When TaTi<sub>2</sub>MgO<sub>6</sub> [R3, No. 146] (-0.8% (0001) biaxial strain) is calculated with DFT-r2SCAN, the volume is 10.6 Å³ per atom.

When CoIrScGe [F-43m, No. 216] (at p = 5 GPa) is calculated with DFT-r2SCAN, the volume is 14.0 Å³ per atom.

We ran DFT-PBEsol on PtLa<sub>2</sub>As<sub>2</sub> [P6<sub>3</sub>/mmc, No. 194] (-1.5% (0001) biaxial strain) and found that its density of states within about 0.2 eV of the Fermi level is 0.283 states/eV per atom, its energy relative to the unstrained cell is 6.987 meV/atom and its mean in-plane stress, positive in tension is -2.635 GPa.

When RuGa2 [Fddd] is calculated with B3PW91, the calculated smallest direct gap is 1.822 eV.

When ZnCuAs [P6<sub>3</sub>mc, No. 186] is calculated with WC, the density of states within about 0.2 eV of the Fermi level is 0.095 states/eV per atom.

When anti-CdI2-type Ti2O [P-3m1] (-2% uniaxial strain along [1-100]) is calculated with MS0, the volume is 12.1 Å³ per atom.

When hexagonal close-packed titanium is calculated with r2SCAN-L, the volume is 17.3 Å³ per atom. As measured, it has a volume of 17.66 Å³/atom (diffraction).

We ran DFT-r2SCAN on Cd<sub>5</sub>PbSe<sub>4</sub>Te<sub>2</sub> [P3m1, No. 156] and found that its hole mass (harmonic mean over directions) is 0.355 m_e.

We ran MACE-MPA-0 (machine-learned potential) on RuPtCuAl6 [P4mm] and found that its lowest optical phonon at the zone centre (negative if imaginary) is 76.64 cm⁻¹.

We ran DFT-r2SCAN on Y2TiIrSi2 [P-4m2] and found that its spin polarisation near the Fermi level is 35.69 % and its largest spin moment on one atom is 0.371 μB.

We ran WC on Zn2Al3 [P-3m1] (on the lattice of Au2Al3) (remark: doubtful) and found that its density of states within about 0.2 eV of the Fermi level is 0.439 states/eV per atom.

We ran DFT-PBEsol on Y3Hg2Al7 [R-3m] and found that its volume is 19.8 Å³ per atom.

When TiVWCo9 [R3m] (-3.6% biaxial strain in the (11-20) plane) is calculated with DFT-r2SCAN, the lattice constant a is 4.908 Å, the lattice constant c is 17.57 Å, the density is 10.70 g/cm³, the mean distance to the nearest neighbour is 2.386 Å, the shortest distance from W to its first shell of neighbours is 2.444 Å and the longest distance from W to its first shell of neighbours is 2.580 Å.

We ran DFT-r2SCAN on In4Ga2AlP7 [R3m] (+1% uniaxial strain along [1-100], other dimensions held) and found that its electron effective mass is 0.12 electron masses.

We ran DFT-PBEsol on Zn<sub>3</sub>Pd<sub>5</sub> [Cmmm, No. 65] (-1.5% (010) biaxial strain) and found that its volume is 13.8 Å³ per atom.

When SnCo<sub>3</sub>Fe<sub>2</sub> [P-3m1, No. 164] is calculated with mBEEF, the calculated band gap is 0.00 eV.

When CaMgMo2N6 [P1] is calculated with DFT-PBEsol (remark: doubtful: it relaxed to a cell whose proportions differ from the given one's by over 8%), the lowest optical phonon at the zone centre (negative if imaginary) is 95.23 cm⁻¹.

We ran DFT-r2SCAN on Ta<sub>3</sub>V<sub>5</sub> [P4/mmm, No. 123] and found that its formation energy is 0.02 eV per atom.

When C<sub>8</sub>H<sub>6</sub>O<sub>4</sub> [P-1, No. 2] (at p = 2 GPa) is calculated with TASK, the calculated smallest direct gap is 3.142 eV.

When HgInSbSe [R3m] is calculated with SevenNet-l3i5 (machine-learned potential), the bulk modulus is 39 GPa.

When Bi<sub>2</sub>OsLiO<sub>6</sub> [R3, No. 146] is calculated with DFT-HSE06, the largest spin moment on one atom is 2.142 μB.

When IrTi<sub>2</sub>Si<sub>2</sub> [P4/mbm, No. 127] is calculated with DFT-PBEsol, the bulk modulus is 195 GPa.

When Fe<sub>13</sub>Ge<sub>3</sub> [Pm-3m, No. 221] ([110] axis strained uniaxially by -1.5%) is calculated with DFT-PBEsol, the volume is 11.1 Å³ per atom.

When Re3Ir [Pm-3m] (-1% biaxial strain in the (001) plane) is calculated with SCAN, the calculated band gap is 0.00 eV.